Simulation summary

Ru2PrB2 [Fddd] was studied in r2SCAN, where its volume equals 14.9 Å³/atom. Within HSE06, ScNaTe2 [R-3m] is found to have a theoretical band gap of 1.42 eV. Experiment gives ScNaTe2 (R-3m) a band gap of 1.2 eV (powder, optical absorption). Within our DFT code (PBEsol), Si: silicon with 1 As added and 2 Si removed, structure 9cf635 is found to have an energy from the start of -0.69 eV. diamond (C), doped with 10^18.75 cm⁻³ B, grown at 1700 °C with 10^−3 bar of hydrogen, annealed at 575 °C was studied in VASP (PBEsol with hybrid band edges) (remark: hydrogen from H2 or its compound with the anion, whichever gives it the lower chemical potential; in holes, at the solubility limit), where its log10 of the doping limit per cm³ equals 17.76. Within r2SCAN, BiPd3Cs2 [R-3m] is found to have a volume of 26.2 Å³/atom. Within HSE06, ScNaK2Br6 [R3] is found to have a theoretical least direct gap of 4.75 eV. Within RPBE, VZrGe(001) [I4/mmm] is found to have an adsorption energy of H by RPBE of -0.35 eV. WN2 [P-6m2] was studied in r2SCAN+rVV10, where its volume equals 9.5 Å³/atom. Experiment gives WN2 (R-3m) a volume of 13.18 Å³/atom (diffraction). AlAs with 20% InAs, doped with 10^19.15 cm⁻³ Cd and 10^18.7 cm⁻³ Te, grown at 900 °C with anion share 0.73 was studied in VASP (PBEsol with hybrid band edges), where its log10 of the holes per cm³ equals 18.03, its log10 of the solubility per cm³ equals 19.01 and its supersaturation equals 0.0738 eV. InIrTh(11-21) [P-62m] was studied in r2SCAN, where its adsorption energy of whole CH4 in r2SCAN equals -0.21 eV and its energy of CH4's fragments side by side in r2SCAN equals 0.29 eV. a crystal of ZnO with lithium doping of 10^19.5 per cm³, thermally annealed at 1100 °C following 1300 °C growth at anion share 1 under hydrogen at 10^0 bar was studied in HSE (33% exact exchange) with charged-cell correction (remark: hydrogen from H2 or its compound with the anion, whichever gives it the lower chemical potential), where its acceptor level equals 0.499 eV. Within r2SCAN+rVV10, the (001) surface of Pb3O2I2 [C2/m] is found to have an ionization energy of 5.73 eV. Within r2SCAN+rVV10, RbSb4O6I [P6/mmm] is found to have a volume of 22.5 Å³/atom. aluminum on (110)-oriented GaP capped with 1 atomic layers of silicon was studied in our DFT code (r2SCAN), where its electron barrier equals 1.60 eV. Within r2SCAN, InLi3Rb2S4 [Ibam] is found to have a theoretical band gap of 3.26 eV. Within r2SCAN+rVV10, PdCsSi [P4/nmm] is found to have a net moment of 0.00 μB/atom. Cu2ICl [I-42d] was studied in r2SCAN+rVV10, where its density equals 5.32 g/cm³, its energy above competing phases equals 57 meV/atom and its cohesive energy equals 3.11 eV/atom. P-doped Si (48 nm, 7×10²⁰ cm⁻³) on In-doped Si (1×10¹⁷ cm⁻³) annealed for 0.001 s at 1250 °C was studied in r2SCAN solubility by mass action in a pair-diffusion simulation, where its active dopant at the surface equals 33.4 10¹⁹ cm⁻³. SrCaHg2O4 [R-3m] was studied in r2SCAN, where its hole self-trapping energy equals 0.15 eV and its depth of the self-trapped hole's level equals 0.67 eV. Within r2SCAN, GaZr [I41/amd] is found to have a shear modulus of 83 GPa and a Young's modulus of 203 GPa. Within r2SCAN, InCu2Ce2 [P4/mbm] is found to have an energy of formation of -0.31 eV/atom. Within LDA, Te2I [P4/nmm] (compare: structure) is found to have a volume in LDA of 35.28 Å³ per atom and a formation energy in LDA of 0.007 eV per atom. When Te2I (Pnma) is measured, the volume is 35.98 Å³/atom (diffraction). Within HSE06, AlSc3O6 [R-3] is found to have a theoretical least direct gap of 6.34 eV. Within r2SCAN, Rh2Sr [P63/mmc] is found to have a density of 8.57 g/cm³, an energy above competing phases of 12 meV/atom, a cohesive energy of 4.48 eV/atom and a states at Fermi level of 0.76 per eV per atom. Experimentally, Rh2Sr (Cu2Mg type (C15), Fd-3m) has a density of 8.605 g/cm³.